Crystal & Space group & Method & Remark & Result & lab value \\
\hline
ZnCr2Se4 & P63mc & r2SCAN & - & largest site-resolved magnetic moment 2.98 μB; magnetization 0.48 T; energetic preference for ferromagnetism over the lowest-lying alternative ordering 8 meV per magnetic atom & ZnCr2Se4 (Fd-3m): ordered moment 3 μB (for Cr, 4.2 K); ZnCr2Se4 (spinel, Fd-3m): saturation moment per atom 0.8571 μB (2 K, magnetisation) \\
VFe2B2 & Pmmn & r2SCAN & the magnetic order is undecided & largest site-resolved magnetic moment 2.84 μB; magnetization 1.30 T; magnitude of the spin polarization at the Fermi level 28 %; energetic preference for ferromagnetism over the lowest-lying alternative ordering 0.0 meV per magnetic atom & - \\
LaCo3Ni2 & P6/mmm & r2SCAN & the magnetic order is undecided & largest site-resolved magnetic moment 1.80 μB; magnetization 0.69 T; magnitude of the spin polarization at the Fermi level 65 %; energetic preference for ferromagnetism over the lowest-lying alternative ordering 1 meV per magnetic atom & - \\
MnHfO3 & R-3c & r²SCAN+U & - & largest site-resolved magnetic moment 4.08 μB; magnetization 0.00 T; energetic preference for ferromagnetism over the lowest-lying alternative ordering -7.8 meV per magnetic atom & - \\
BaFe2Se2S2 & Cm & r2SCAN & - & largest site-resolved magnetic moment 3.19 μB; magnetization 0.00 T & - \\
AgFe3Se5 & C2221 & r2SCAN & - & largest site-resolved magnetic moment 3.45 μB; magnetization 0.00 T; energetic preference for ferromagnetism over the lowest-lying alternative ordering -448 meV per magnetic atom & - \\
MnCrO3 & P-1 & r²SCAN+rVV10 & - & largest site-resolved magnetic moment 3.19 μB; magnetization 0.00 T & - \\
Mn4F11 & P1 & r²SCAN+U & - & largest site-resolved magnetic moment 4.00 μB; magnetization 0.92 T; energetic preference for ferromagnetism over the lowest-lying alternative ordering 6.6 meV per magnetic atom & - \\
FeTlAs & P4/nmm & r²SCAN+rVV10 & - & largest site-resolved magnetic moment 2.84 μB; magnetization 0.00 T; magnitude of the spin polarization at the Fermi level 0.0 %; energetic preference for ferromagnetism over the lowest-lying alternative ordering -171.1 meV per magnetic atom & - \\
CuVBr4 & P-1 & r²SCAN+U+rVV10 & - & largest site-resolved magnetic moment 1.95 μB; magnetization 0.16 T; energetic preference for ferromagnetism over the lowest-lying alternative ordering 9.4 meV per magnetic atom & - \\
TlRu2O4(PO4) & C2 & r2SCAN & - & largest site-resolved magnetic moment 1.12 μB; magnetization 0.00 T & - \\
MgCrF6 & R-3 & PBE & - & largest site-resolved magnetic moment 1.60 μB; magnetization 0.22 T; magnitude of the spin polarization at the Fermi level 100 %; energetic preference for ferromagnetism over the lowest-lying alternative ordering 4 meV per magnetic atom & - \\